Calculated properties

With rev-vdW-DF2, we obtain for ScRuPtSn (space group I-4m2) a calculated E_gap of 0.00 eV.

With rSCAN, we obtain for Pt10InGa (space group C2/m) a calculated E_gap of 0.00 eV.

Calculations on ZrTi2Se6 (space group R-3, No. 148) (+3% biaxial strain in the (0001) plane) with r²SCAN+rVV10 (remark: doubtful: the gap is so narrow that the bands may be crossed or inverted) yield a calculated E_gap of 0.04 eV.

With DD-r²SCANH, we obtain for ZnO2 (space group Pa-3) (-4.5% biaxial strain in the (001) plane, other dimensions held) a calculated E_gap of 5.93 eV. Measurements on ZnO2 (Pa-3) find a band gap of 4.5 eV (nanostructure, optical measurement).

With DD-RSH-CAM, we obtain for AgAlS2 (space group C2/c) a calculated E_gap of 3.36 eV. In experiments on AgAlS2 (I-42d), the band gap is 3.13 eV (single crystal, room-temperature gap).

With AM05, we obtain for Mg2ZnO3 (space group Cc, No. 9) (+1.2% biaxial strain in the (001) plane) a calculated E_gap of 2.38 eV.

With OFR2, we obtain for RbKAuAs (space group Ama2, No. 40) a calculated E_gap of 1.13 eV.

With HSE06, we obtain for MgCd3S2Se2 (space group R3m, No. 160) (-2% biaxial strain in the (0001) plane) a calculated E_gap of 0.80 eV.

With PBEsol, we obtain for Mg3BN3 (space group P4/mmm, No. 123) (+3.6% shear strain between [110] and [001]) a calculated E_gap of 0.21 eV.

Calculations on AcHgO6I (space group P312, No. 149) with DD-RSH-CAM yield a calculated E_gap of 4.70 eV.

Calculations on Ca2MgS3 (space group P-3m1, No. 164) with PBE0-1/3 yield a calculated E_gap of 4.87 eV.

Calculations on YPd6Zn (space group P4/mmm, No. 123) with HSE12s yield a calculated E_gap of 0.00 eV.

With HSE06, we obtain for MgZnSi2As4 (space group Pc) a calculated E_gap of 1.85 eV.

With OFR2, we obtain for CaRh2TlSn (space group I4mm) (at 5 GPa) a calculated E_gap of 0.00 eV.

With HSE06, we obtain for CuGa2AsSeS (space group C2221, No. 20) a calculated E_gap of 1.07 eV.

Calculations on Rb4Au4Se3S (space group Imm2, No. 44) with r²SCAN50 yield a calculated E_gap of 5.13 eV.

With TASK, we obtain for Bi4Sb2Se3 (space group P-3m1, No. 164) a calculated E_gap of 0.92 eV.

With TASK, we obtain for 2H-WSe2 (space group P63/mmc, No. 194) (-1% uniaxial strain along [0001]) a calculated E_gap of 1.31 eV. When unstrained WSe2 (P63/mmc) is measured, the band gap is 1.2 eV (indirect).

Calculations on BaMg2P2O8 (space group R-3, No. 148) with DD-RSH-CAM+SOC yield a calculated E_gap of 10.02 eV.

With rSCAN, we obtain for W2SiGe (space group Cmmm, No. 65) a calculated E_gap of 0.00 eV.

With HSE06, we obtain for LaPtCuGa (space group R3m, No. 160) a calculated E_gap of 0.00 eV.

With r²SCAN+D3(BJ), we obtain for NbSnSSe3 (space group P3m1, No. 156) a calculated E_gap of 0.00 eV.

With HSE06, we obtain for CaLa2ZrO6 (space group R3, No. 146) a calculated E_gap of 6.02 eV.

Calculations on AlNb2B6 (space group P6/mmm) with HSE06 yield a calculated E_gap of 0.00 eV.

Calculations on CsCu (space group Pm-3m, No. 221) (on the lattice of CsAu) with HSE06 yield a calculated E_gap of 0.00 eV.

Calculations on Ba2In2O5 (space group Ima2) (+2.4% uniaxial strain along [100], other dimensions held) with HSE06 yield a calculated E_gap of 2.08 eV. Measurements on Ba2In2O5 (Ima2) find an optical gap of 2.94 eV (at an unstated temperature, by diffuse reflectance spectroscopy, on a polycrystal).

Calculations on CaCuAs (space group P4/nmm, No. 129) with HSE06 yield a calculated E_gap of 0.42 eV.

With LDA, we obtain for SrPd2P4 (space group I4/mmm, No. 139) a calculated E_gap of 0.00 eV.

Calculations on InGaNBi (space group P3m1, No. 156) with r²SCAN+SOC yield a calculated E_gap of 0.00 eV.

Calculations on Na2Ga2S2TeSe (space group Pm) (on the lattice of In2Ga2S2TeSe) with PBEsol+D3(BJ) yield a calculated E_gap of 0.73 eV.

Calculations on Ba2InO3F (space group P4/nmm, No. 129) (-2% biaxial strain in the (001) plane) with GW (G₀W₀@HSE06) yield a calculated E_gap of 4.23 eV. As measured, unstrained Ba2InO3F (P4/nmm) has a band gap of 4.28 eV (powder, diffuse reflectance).

With HSE06, we obtain for Mg4RhNi (space group I422, No. 97) a calculated E_gap of 0.00 eV.